Computed values

## α-Zr₂N₂S
r2SCAN results
heat of formation: -2.02 eV/atom

## cubic Li₂S
PBEsol results
heat of formation: -1.36 eV/atom
measured: formation enthalpy = -440 kJ/mol (298 K, thermochemical tables)

## W3Ag (Pm-3m)
PBEsol results
heat of formation: 0.49 eV/atom

## Ag2InGe (P4/mmm)
PBEsol results
heat of formation: 0.09 eV/atom

## RuCuAl2 (P4/mmm)
PBE results
heat of formation: -0.50 eV/atom

## TiSiC₂ (P3m1)
PET-OMAD-S (machine-learned potential) results
heat of formation: -0.10 eV/atom

## AlHfCN (R3m)
PBEsol results
heat of formation: -0.89 eV/atom

## HfTiN₂ (P6̄m2)
PBE results
remark: doubtful: it includes the strain energy of another functional's geometry
heat of formation: -1.73 eV/atom

## tetragonal LiInO₂
LDA results
remark: doubtful: it includes the strain energy of another functional's geometry
heat of formation: -2.03 eV/atom

## Ta₂VN₃ (P6̄)
PBEsol results
heat of formation: -1.24 eV/atom

## Tl₂CdCl₄ (I4/mmm)
r2SCAN results
heat of formation: -1.24 eV/atom

## HfTaC2 (P4/mmm), 1 + 1 superlattice
PW91 results
heat of formation: -0.86 eV/atom